DFT results

Crystal, Space group, Method, Volume [Å³/atom], measured
Ir₂Sr₃O₇, "P2/c, No. 13", DFT (r2SCAN), 13.2, -
Bi₆Ca₅O₈Cl₁₂, "Immm, No. 71", hybrid DFT (HSE06), 21.8, -
Li2SrSiTe4, I-42m, DFT (r2SCAN), 30.3, -
FeGd₃O₆, "Cmc2₁, No. 36", r2SCAN+rVV10, 13.8, -
Hf4Zr3N8, C2/m, DFT (r2SCAN), 12.4, -
Nb₂O₁₃Se₄, "Pc, No. 7", r2SCAN+rVV10, 14.1, -
RhMn₂, "Cmcm, No. 63", DFT (r2SCAN), 13.9, -
GaSbO₄, "Cmmm, No. 65", r2SCAN+U, 10.8, -
Cs2Ag2ZrSe4, P42/mcm, r2SCAN+rVV10, 31.2, -
Cs2SmF5, Pnma, r2SCAN+rVV10, 21.2, -
olivine LiFeAsO4, Pnma, r2SCAN+U, 11.2, -
InBa₂SbTe₅, "Pnma, No. 62", r2SCAN+rVV10, 36.2, "volume 35.34 Å³/atom (153 K, diffraction)"